First-principles data

According to GW (G0W0 from PBEsol), epsilon-iron monosilicide [P2₁3, cubic] has a calculated E_g (direct) of 0.267 eV. As measured, FeSi (P213) has a smallest direct gap of 0.07 eV (cubic FeSi (B20), single crystal, 7 K, spectroscopic ellipsometry).

At the r2SCAN level, Zr₂Si₃C₃Sn₂ [R3m, rhombohedral] (at the lattice parameters of Ge₂Si₃C₃Sn₂) shows a D(E) averaged from about 0.2 eV below to about 0.2 eV above E_F of 0.305 states/eV per atom.

According to PBEsol, an isolated sheet of Hf₂V₂S₃Se₅ (at the lattice parameters of Hf₂Sn₂S₃Se₅) has a magnetic moment per atom of 0.17 Bohr magnetons per atom.

According to PBE, Ti₃Pt₃Ge₂Si [P3m1, trigonal] (+1% (0001) biaxial strain) has an a-axis length of 4.254 Å, a unit cell dimension c of 10.25 Å, a crystallographic density D_x of 9.322 g cm⁻³, a mean nearest-neighbour distance of 2.563 Å, a minimum first-shell coordination distance d_min of Pt of 2.524 Å and a maximum distance from Pt to its first-shell neighbors of 2.617 Å.

At the HSE03 level, AgCrHfS₄ [P2/m, monoclinic] shows a calculated band-gap energy of 0.96 eV.

According to PBE, SrCa2Zr2Nb2O12 [R-3m] has a directionally averaged hole effective mass (harmonic mean) of 1.406 m_0.

At the LDA level, aluminium chloride (AlCl₃) [C2/m, monoclinic] (+2.4% (001) biaxial strain) shows an effective mass of electrons of 0.48 m_0.

According to PET-MAD-S 1.6+D3(BJ) (machine-learned potential), potassium tetrafluoroscandate (KScF₄) [I-4m2, tetragonal] (remark: without LO-TO splitting) has a highest Γ-point phonon frequency of 584 cm^-1.

At the r2SCAN level, w-boron nitride (+1.5% strain along the [0001] axis, no transverse cell relaxation) shows a strain energy per atom of 4.077 meV/atom and a σ_uniaxial (tensile > 0) of 15.03 GPa.

According to MACE-MPA-0 (machine-learned potential), cubic SrTiO3 [Pm-3m] (+2.25% uniaxial strain along [111], other dimensions held) has a strain energy per atom of 5.974 meV/atom and a σ_uniaxial (tensile > 0) of 6.785 GPa.

At the PET-OMat-S+D3(BJ) (machine-learned potential) level, MoSTe [R3m] (+1.2% biaxial strain in the (0001) plane) shows a strain energy per atom of 4.062 meV/atom and a mean in-plane stress σ_∥ (positive = tensile) of 2.682 GPa.

According to PBE, Nb [Im-3m] has a D(E) averaged from about 0.2 eV below to about 0.2 eV above E_F of 1.435 states/eV per atom and a Fermi-surface average of v_F of 5.859 10⁵ m/s.